{"formula": "Sr2AlNbO6", "sg": "Fm-3m, #225", "xc": "LDA (VWN)", "computed minimum vertical band gap [eV]": 2.997}
{"formula": "BaCaZnSb2", "sg": "Cmc21, #36", "case": "in the unit cell of BaCaZnBi2", "xc": "HSE06", "computed minimum vertical band gap [eV]": 0.793}
{"formula": "α-Ga2O3", "sg": "R-3c, #167", "case": "uniaxial [1-100] strain of +4.5%, laterally clamped", "xc": "r2SCAN", "computed minimum vertical band gap [eV]": 3.172, "experiment": "unstrained Ga2O3 (α (corundum), R-3c): smallest direct gap = 5.3 eV"}
{"formula": "SrBiBO4", "sg": "C2/m, #12", "case": "in the unit cell of BaBiBO4", "xc": "HSE06", "computed minimum vertical band gap [eV]": 4.474}
{"formula": "InGa2AlSb4", "sg": "P-42m", "case": "+1% biaxial strain in the (001) plane", "xc": "GW (G₀W₀@r²SCAN)", "computed minimum vertical band gap [eV]": 0.693}
{"formula": "AgZn2AlSe4", "sg": "I-42m, #121", "xc": "HSE06", "computed minimum vertical band gap [eV]": 2.216}
{"formula": "alpha-GeTe", "sg": "R3m, #160", "case": "-2.4% biaxial strain parallel to (10-10)", "xc": "r²SCAN0", "computed minimum vertical band gap [eV]": 1.661}
{"formula": "Mg3CdTe4", "sg": "P-43m, #215", "case": "under 2 GPa", "xc": "HSE06", "computed minimum vertical band gap [eV]": 2.884, "experiment": "Mg3CdTe4 (alloy, F-43m): band gap = 2.8 eV (film)"}
{"formula": "pyrochlore Lu2Ti2O7", "sg": "Fd-3m, #227", "case": "(001) plane strained biaxially by +1%, remaining dimensions unchanged", "xc": "DD-RSH-CAM+SOC", "computed minimum vertical band gap [eV]": 5.445}
{"formula": "In3Ga2P2Sb3", "sg": "C2, #5", "case": "+0.8% biaxial strain parallel to (010)", "xc": "r²SCAN+D3(BJ)", "computed minimum vertical band gap [eV]": 0.588}
{"formula": "CdSnZn2Te4", "sg": "I-4, #82", "case": "uniaxial strain ∥ [001]: -1.5%", "xc": "r²SCANh", "computed minimum vertical band gap [eV]": 1.966, "elastic strain energy [meV per atom]": 0.394, "uniaxial stress (+ tensile, − compressive) [GPa]": -0.243}
{"formula": "Mg6SSe2Te3", "sg": "Pm, #6", "case": "+1.2% biaxial strain parallel to (100)", "xc": "HSE06", "computed minimum vertical band gap [eV]": 2.861}
{"formula": "GaAl2B2N5", "sg": "Cm, #8", "xc": "HSE06", "computed minimum vertical band gap [eV]": 4.313}
{"formula": "Zr2GeTiO8", "sg": "I-4", "case": "on the lattice of Zr2GeSiO8", "xc": "r2SCAN", "computed minimum vertical band gap [eV]": 4.093}
{"formula": "Si2N2O", "sg": "Cmc21", "xc": "evGW0@PBEsol", "computed minimum vertical band gap [eV]": 7.255}
{"formula": "Ge2Si", "sg": "I41/amd, #141", "case": "(110) plane strained biaxially by +2%, remaining dimensions unchanged", "xc": "sX-LDA", "computed minimum vertical band gap [eV]": 0.703}
{"formula": "HfTi2SiC4", "sg": "P3m1", "case": "+1.6% biaxial strain in the (0001) plane, other dimensions held", "xc": "HSE06", "computed minimum vertical band gap [eV]": 1.674}
{"formula": "wolframite-type GaTaO4", "case": "(001) plane strained biaxially by +2.4%, remaining dimensions unchanged", "xc": "rev-vdW-DF2", "computed minimum vertical band gap [eV]": 3.573}
{"formula": "HgMg3Se3Te", "sg": "P3m1, #156", "case": "-2.4% biaxial strain parallel to (11-20)", "xc": "PBEsol+D3", "remark": "doubtful: this method may have relaxed the cell to another structure than the given one", "computed minimum vertical band gap [eV]": 0.989}
{"formula": "LiRhF4", "sg": "Cmmm, #65", "case": "uniaxial strain ∥ [010]: -1.2%", "xc": "HSE06", "computed minimum vertical band gap [eV]": 3.909, "elastic strain energy [meV per atom]": 0.161, "uniaxial stress (+ tensile, − compressive) [GPa]": -0.425}
{"formula": "YSi2TaO8", "sg": "I-4m2", "xc": "HSE06", "computed minimum vertical band gap [eV]": 5.227, "directional harmonic mean hole mass ⟨1/mh*⟩⁻¹ [m_e]": 2.397}
{"formula": "InGa4P2As3", "sg": "R3m, #160", "case": "under 3 GPa", "xc": "HSE06", "computed minimum vertical band gap [eV]": 1.659}
{"formula": "Pb2Ge2STe3", "sg": "R3m, #160", "xc": "LDA", "computed minimum vertical band gap [eV]": 0.768}
{"formula": "stibnite Sb2S3", "sg": "Pnma", "xc": "r²SCAN+rVV10", "computed minimum vertical band gap [eV]": 1.592, "experiment": "smallest direct gap = 1.72 eV (single crystal, optical absorption)"}